Task: estimate the HSEsol result for CuLuS2 (#156).
Answer: total magnetic moment per atom 0.00 Bohr magnetons per atom

Task: estimate the a learned potential, on a structure that the potential relaxed and DFT didn't result for VTmTeO6 (#113).
Answer: volume after relaxation with a machine-learning interatomic potential instead of DFT 12.99 Å³ per atom, MLFF formation energy E_form of the MLFF-optimised structure without DFT re-optimisation -2.448 eV atom⁻¹ and MLIP energy above competing phases (MLIP-relaxed structure, no DFT relaxation) 62 meV per atom

Q: What does r2SCAN give for CrLi5Br8 (#65)?
A: The cell volume per atom is 23.1 Å³ per atom.

Q: What does r²SCAN+rVV10 give for LuBN2 (#167)?
A: The enthalpy of formation is -1.70 eV atom⁻¹.

Q: What does PBE give for Lu2Hf3O9 (P1)?
A: The total magnetic moment per atom is 0.00 Bohr magnetons per atom.

Q: What does r2SCAN give for TiNaCsO3 (#63)?
A: The mass density is 4.41 g cm⁻³, the energy above the lowest-energy combination of other phases is -4 meV per atom and the cohesive energy (E_coh) is 5.14 eV atom⁻¹.

Task: estimate the r2SCAN result for NaSi2O5H (#7).
Answer: total magnetic moment per atom 0.00 Bohr magnetons per atom

Task: estimate the r2SCAN result for alpha-copper(II) orthovanadate (#2).
Answer: cell volume per atom 11.9 Å³ per atom
When Cu3V2O8 (P-1) is measured, the volume is 11.98 Å³/atom (diffraction).

Task: estimate the HSE06 result for sodium hexafluorotantalate (#225).
Answer: calculated Eg^dir 8.68 eV

Task: estimate the r2SCAN result for scheelite calcium wolframate.
Answer: total magnetic moment per atom 0.00 Bohr magnetons per atom

Q: What does r²SCAN+rVV10 give for Mn2CrRb3As3 (#67)?
A: The mass density is 4.54 g cm⁻³, the cohesive energy (E_coh) is 3.04 eV atom⁻¹ and the density of states at the Fermi energy is 0.143 per eV per atom.

Q: What does r²SCAN+rVV10 give for Y2NBr2 (#164)?
A: The total magnetic moment per atom is 0.00 Bohr magnetons per atom.

Q: What does HSE06 give for TaO2F (Pnma)?
A: The calculated band-gap energy is 3.97 eV.
Measurements on TaO2F (Pm-3m) find an optical gap of 4.1 eV (powder, diffuse reflectance).

Q: What does r²SCAN+U give for Fe2O(AsO4) (Pnnm)?
A: The enthalpy of formation is -1.55 eV atom⁻¹.

Q: What does PBE give for Sc2WB6 (P63/mmc)?
A: The calculated band-gap energy is 0.00 eV.

Q: What does PBE give for niobium monoboride (#62)?
A: The calculated band-gap energy is 0.00 eV.
Experiment gives NbB (B_f, Cmcm) a band gap of 0 eV (a metal, no gap).

Q: What does r2SCAN give for Mo3W2TaP2 (#5) (nonmagnetic calculation)?
A: The enthalpy of formation is -0.38 eV atom⁻¹.

Q: What does r2SCAN give for BaRuO4 (Cc)?
A: The cell volume per atom is 16.5 Å³ per atom.

Task: estimate the r²SCAN+rVV10 result for LiSbSe2 (#164).
Answer: cell volume per atom 23.0 Å³ per atom

Q: What does r²SCAN+D4 give for Hg5O2I2 (#2)?
A: The total magnetic moment per atom is 0.00 Bohr magnetons per atom.

Task: estimate the r2SCAN result for GdLiSe2 (#166).
Answer: mass density 5.64 g cm⁻³, energy above the lowest-energy combination of other phases -45 meV per atom and cohesive energy (E_coh) 4.58 eV atom⁻¹

Q: What does PBE give for LuTl2RbF6 (#14)?
A: The cell volume per atom is 21.5 Å³ per atom.

Q: What does PBE give for FeSr2H6 (#225)?
A: The enthalpy of formation is -0.51 eV atom⁻¹.

Q: What does r2SCAN give for K2Ca2CuO2(CO3)2 (Ccce)?
A: The enthalpy of formation is -2.12 eV atom⁻¹.